Calculated properties

According to r²SCAN, HfNi6Sb in P4/mmm has a formation energy of -0.31 eV atom⁻¹.
According to r²SCAN, A15 wolfram (+2% uniaxial strain along [111]) has a mean atomic volume of 16.3 A^3/atom. In the lab, unstrained W (Pm-3n) shows a volume of 16.42 Å³/atom (diffraction).
At the GGA-PBEsol level, MgHgZn3Te5 in Imm2 shows a mean atomic volume of 30.3 A^3/atom.
According to GGA-PBEsol, Ni5LiP in P4/mmm, #123 (+4.5% uniaxial strain along [110]) has an average DOS within approximately ±0.2 eV of the Fermi level of 1.177 states/eV per atom, an electron spin polarization in an energy window around E_F of -12.93 %, a largest local spin magnetic moment μ_spin of 0.097 μ_B, a strain energy of 10.21 meV/atom and a uniaxial normal stress (compression negative) of 5.965 GPa.
At the MACE-MPA-0 (machine-learned potential) level, Li3AsSe4 in P-43m, #215 shows a Voigt–Reuss–Hill shear modulus of 9.50 GPa, a VRH-averaged elastic modulus E of 24.43 GPa, a C11 of 29.08 GPa, a C12 of 13.89 GPa, a C44 of 11.05 GPa and a Poisson's ratio (Voigt–Reuss–Hill average) of 0.285.
At the PBEsol+D3(BJ) level, CH8N4O4Se in P-1 (remark: doubtful: it includes the strain energy of another functional's geometry) shows a formation energy of -0.58 eV atom⁻¹.
At the MACE-MPA-0+D3(BJ) (machine-learned potential) level, GeCl4 in I-42m (at 6 GPa) shows a mean atomic volume of 21.4 A^3/atom. As measured, GeCl4 (P21/c) at ambient pressure has a volume of 29.76 Å³/atom (193 K, diffraction).
At the rev-vdW-DF2 level, Hf2ZrNbS8 in P3m1 (-1.6% uniaxial strain along [1-100]) shows an average DOS within approximately ±0.4 eV of the Fermi level of 0.235 states/eV per atom, a strain energy of 2.415 meV/atom and a uniaxial normal stress (compression negative) of -2.207 GPa.
According to HSE, NbNi2 in I4/mmm, #139 has an average DOS within approximately ±0.2 eV of the Fermi level of 0.347 states/eV per atom, an average v_F of 5.317 10⁵ m/s, a Voigt–Reuss–Hill shear modulus of 84.36 GPa, a VRH-averaged elastic modulus E of 224.5 GPa, a C11 of 298.4 GPa and a C12 of 211.3 GPa.
According to MACE-MPA-0 (machine-learned potential), Ba4Ga3Ge in Pmm2, #25 (remark: without LO-TO splitting) has a top zone-centre optical mode of 164 cm^-1.
According to WC, Sn3As4 in P-43m, #215 (at 3 GPa) has an orientationally averaged effective hole mass (harmonic average) of 0.343 m_0.
At the r2SCAN+D3(BJ) level, C7H13ClN2O5 in P21/c (+1.2% shear strain between [001] and [010]) shows an effective mass of electrons of 3.63 m_0.
According to HISS+SOC, CdPb4S3Se2 in I4/mmm, #139 has a computed energy gap of 0.93 eV.
According to OFR2, Cu5Fe in Cmmm, #65 has an average DOS within approximately ±0.2 eV of the Fermi level of 0.568 states/eV per atom, an electron spin polarization in an energy window around E_F of -50.47 % and a largest local spin magnetic moment μ_spin of 2.789 μ_B.
At the HSE level, Mg4In3Sn in P4/mmm, #123 shows a computed energy gap of 0.00 eV.
At the GGA-PBEsol level, BaPdGa in P21/c shows a mean atomic volume of 26.0 A^3/atom.
At the GGA-PBEsol level, Ta2MoCo8Ni in P3m1 shows a magnetization M of 0.33 μB/atom.
According to PBEsol+SOC, TaNi5 in P4/mmm, #123 has a magnetization M of 0.15 μB/atom.
At the GGA-PBEsol level, Ag3Sn2 in C2/m, #12 shows a mean atomic volume of 21.0 A^3/atom.
At the HSE level, Ba2InBiP in P2_1/m, #11 (at 0.5 GPa) shows an average DOS within approximately ±0.2 eV of the Fermi level of 0.342 states/eV per atom.
According to HLE16, Cu2ZnSiS2Se2 in Fmm2, #42 (remark: doubtful) has an orientationally averaged effective hole mass (harmonic average) of 0.942 m_0.
At the DFT-LDA level, Ni2Ge2TeSe in P21 (remark: doubtful: it includes the strain energy of another functional's geometry) shows a formation energy of -0.20 eV atom⁻¹.
According to TASK, zinc monoxide (ZnO) in P3m1, #156 (+1.2% biaxial strain in the (0001) plane) has an effective mass of electrons of 0.25 m_0. In experiments on unstrained ZnO (phase not stated), the electron mass is 0.24 m_e (single crystal, bare mass, magnetic field perpendicular to c, cyclotron resonance).
At the GGA-PBEsol level, Mn3P in I-4, #82 shows an average DOS within approximately ±0.4 eV of the Fermi level of 1.166 states/eV per atom, an electron spin polarization in an energy window around E_F of -1.56 % and a largest local spin magnetic moment μ_spin of 0.791 μ_B.